marokite (CaMn2O4); vdW-DF-cx; volume: 10.7 Å³ per atom [observed: volume = 10.91 Å³/atom (300 K, diffraction)]
FeGa3 (P42/mnm); MS2; volume: 15.4 Å³ per atom [observed: volume = 16.07 Å³/atom (diffraction)]